PET-MAD-S 1.6 (machine-learned potential) run on monoclinic BaMg2Si2O7 in #15, +1.5% biaxial strain parallel to (001) (remark: without LO-TO splitting) finished: highest phonon wavenumber at q = 0 (without LO–TO splitting) = 1020 1/cm
PET-OMat-S (machine-learned potential) run on Ag2AuIn4 in C2/m finished: arithmetic mean of the Voigt and Reuss shear moduli = 11.05 GPa, polycrystalline Young's modulus (Hill) = 30.50 GPa, ν (Hill average) = 0.380, longitudinal sound velocity v_l (polycrystalline) = 2.586 km s⁻¹, v_t (polycrystal) = 1.137 km s⁻¹, θ_D from the mean sound velocity = 132.1 K
r2SCAN meta-GGA run on monoclinic TiWCoCu in #6 finished: E_f = 0.05 eV/atom
mTASK run on tetragonal TiCrIr6 in #123 finished: net magnetic moment μ = 0.18 μB per atom
PET-MAD-S 1.6 (machine-learned potential) run on cubic TiRhCuSn in #216 (remark: doubtful: the cell is unstable against strain in DFT) finished: B_0 = 154 GPa
DFT-LDA run on K2PdHg2Cl8 in C2/m, +3% biaxial strain in the (100) plane (remark: doubtful: it relaxed to a cell whose proportions differ from the given one's by over 8%) finished: hole effective mass (harmonic mean over directions) = 1.541 m₀, strain energy = 6.804 meV atom⁻¹, mean in-plane normal stress in the tension-positive convention = 1.521 GPa
DFT-LDA run on tetragonal CoRu2Cu in #123 finished: DOS near E_F (about ±0.2 eV) = 1.307 states/eV per atom, average Fermi velocity = 3.076 10⁵ m/s, spin polarization ratio near the Fermi energy = -12.14 %, largest local magnetic moment (spin contribution) = 0.677 μB
r2SCAN meta-GGA run on trigonal Ba2Li6In in #164 finished: volume = 29.4 Å³ per atom
r2SCAN meta-GGA run on rhombohedral MgFeCl6 in #148, ferromagnetic (10-11) planes stacked antiferromagnetically (remark: doubtful: it includes the strain energy of another functional's geometry) finished: energy difference E − E(FM start) = -12.53 meV per Fe atom
rVV10 run on monoclinic C18H14N2S4 in #14, -1% biaxial strain parallel to (100) finished: volume = 10.8 Å³ per atom; vs observed: unstrained C18H14N2S4 (P21/c): volume = 11.28 Å³/atom (295 K, diffraction)
optB86b-vdW+SOC run on tetragonal Sc5HfMn4 in #123 finished: DOS near E_F (about ±0.2 eV) = 1.796 states/eV per atom, largest local magnetic moment (spin contribution) = 3.160 μB, largest single-atom μ_orb (magnitude) = 0.025 μB
HSEsol run on orthorhombic BeSiN2 in Pna21 finished: calculated band gap = 6.38 eV
GLLB-SC run on monoclinic C2HgN2Se2 in #12, P = 2 GPa finished: hole effective mass (harmonic mean over directions) = 0.949 m₀
vdW-DF3-opt2 run on tetragonal Li5PSe in #123, lattice fixed to that of Li5PS finished: hole effective mass (harmonic mean over directions) = 0.454 m₀
TPSSh run on monoclinic Li2CdPbO4 in #10 finished: calculated minimum direct energy gap = 1.657 eV
r2SCAN meta-GGA run on NaCl-type mercuric telluride, P = 1 GPa finished: calculated band gap = 0.00 eV; vs observed: HgTe (F-43m) at ambient pressure: band gap = 0 eV (a semimetal, at an unstated temperature)